Calculated properties

Ga₂H₄NaRb in #11 | an optimally tuned hybrid with spin-orbit coupling | calculated band gap 2.40 eV
GeMn in #198 | DFT (r2SCAN) | calculated band gap 0.00 eV; vs experiment: band gap = 0 eV (a metal, no gap)